Simulation summary

* tetragonal Ga$_{2}$Al$_{2}$PAs$_{3}$ (space group P$\bar{4}$m2, no. 115), under biaxial strain of -1% in the (001) plane: LDA direction-averaged hole mass m$_{h}$ (harmonic mean) 0.179 m₀
* orthorhombic BaSrTiPbO$_{6}$ (space group Pmm2, no. 25), under biaxial strain of +2.4% in the (001) plane: TPSS (remark: doubtful) direction-averaged hole mass m$_{h}$ (harmonic mean) 1.191 m₀
* monoclinic MgCdSn$_{2}$O$_{6}$ (space group Cm, no. 8), -2% uniaxial deformation along [100]: r²SCAN (remark: doubtful) direction-averaged hole mass m$_{h}$ (harmonic mean) 4.692 m₀
* orthorhombic CsGeClI$_{2}$ (space group Pmmm, no. 47): PBE direction-averaged hole mass m$_{h}$ (harmonic mean) 0.405 m₀, G$_{Hill}$ 9.17 GPa, Young's modulus E in the Hill approximation 23.54 GPa, Poisson's ratio (Hill) 0.284, v$_{L}$ (polycrystal) 2.703 km s⁻¹
* rock salt CaS, (001) plane strained biaxially by +1.5%, remaining dimensions unchanged: PBE+D3 direction-averaged hole mass m$_{h}$ (harmonic mean) 0.504 m₀, strain energy E$_{s}$ 4.618 meV per atom, half-trace of the in-plane stress tensor (compression negative) 2.060 GPa
* tetragonal GeHfO$_{2}$S (space group P4/mmm, no. 123): r²SCAN (remark: doubtful) direction-averaged hole mass m$_{h}$ (harmonic mean) 1.796 m₀
* monoclinic ThTi$_{2}$O$_{6}$ (space group C2/c, no. 15), -1% uniaxial deformation along [010]: PBEsol direction-averaged hole mass m$_{h}$ (harmonic mean) 2.375 m₀, strain energy E$_{s}$ 0.656 meV per atom, stress along the uniaxial loading direction (positive for tension) -1.722 GPa
* Hf2ZrS2Se4 (space group Cm): LDA direction-averaged hole mass m$_{h}$ (harmonic mean) 0.269 m₀
* W2TeSe3, sheet: PBE direction-averaged hole mass m$_{h}$ (harmonic mean) 0.474 m₀
* rhombohedral Ni$_{3}$TeO$_{6}$ (space group R3, no. 146), under biaxial strain of -3% in the (0001) plane: r²SCAN direction-averaged hole mass m$_{h}$ (harmonic mean) 3.523 m₀, maximum site-projected spin moment 1.651 Bohr magnetons, strain energy E$_{s}$ 20.92 meV per atom, half-trace of the in-plane stress tensor (compression negative) -10.79 GPa; vs experimental value: unstrained Ni3TeO6 (R3): ordered moment = 2.03 μB (for Ni, neutron powder diffraction)
* cubic SrF$_{2}$, under biaxial strain of -0.8% in the (110) plane: PBE (remark: doubtful) direction-averaged hole mass m$_{h}$ (harmonic mean) 2.147 m₀
* spinel Ni$_{2}$GeO$_{4}$, under biaxial strain of +0.75% in the (001) plane: r²SCAN direction-averaged hole mass m$_{h}$ (harmonic mean) 1.516 m₀, maximum site-projected spin moment 1.660 Bohr magnetons, strain energy E$_{s}$ 0.931 meV per atom, half-trace of the in-plane stress tensor (compression negative) 2.318 GPa; vs experimental value: unstrained Ni2GeO4 (cubic, Fd-3m): ordered moment = 2.2 μB (for Ni, 4.2 K)
* tetragonal MgAl$_{2}$HfO$_{6}$ (space group P4/mmm, no. 123): r²SCAN+rVV10 (remark: doubtful) direction-averaged hole mass m$_{h}$ (harmonic mean) 1.761 m₀
* BaCaTi2O6 (space group I-42m): PBE+U (remark: doubtful) direction-averaged hole mass m$_{h}$ (harmonic mean) 1.364 m₀
* rhombohedral ScAlO$_{3}$ (space group R3c, no. 161): LDA direction-averaged hole mass m$_{h}$ (harmonic mean) 1.112 m₀
* Al4In7GaN12 (space group P3m1): vdW-DF-cx direction-averaged hole mass m$_{h}$ (harmonic mean) 0.242 m₀